DFT results

| Crystal | Space group | Theory | Remark | Volume per atom [Å^3/atom] | experiment |
|---|---|---|---|---|---|
| MgIn6Sn2 | P-3m1, no. 164 | DFT-r2SCAN | - | 26.5 | - |
| LaCdGa2Al4 | P4/mmm, no. 123 | WC | - | 20.5 | - |
| Fe4Co | P-3m1, no. 164 | MACE-MPA-0 (machine-learned potential) | - | 11.6 | - |
| ordered Hf0.5Ti0.5Si | C2, no. 5 | OFR2 | - | 15.7 | - |
| CeAl2Ge2 | P-3m1, no. 164 | PET-OMat-S (machine-learned potential) | - | 21.9 | - |
| monoclinic wolframite-type copper tungstate | P2/c, no. 13 | MACE-MPA-0 (machine-learned potential) | not the ground state | 11.6 | CuWO4 (P-1): volume 11.02 Å³/atom (diffraction) |
| TiNbMnRu | P4mm, no. 99 | PET-OMat-S (machine-learned potential) | - | 14.6 | - |
| Zr3TiCo2Ni2Ge4 | Pm | DFT-HSE06 | - | 14.9 | - |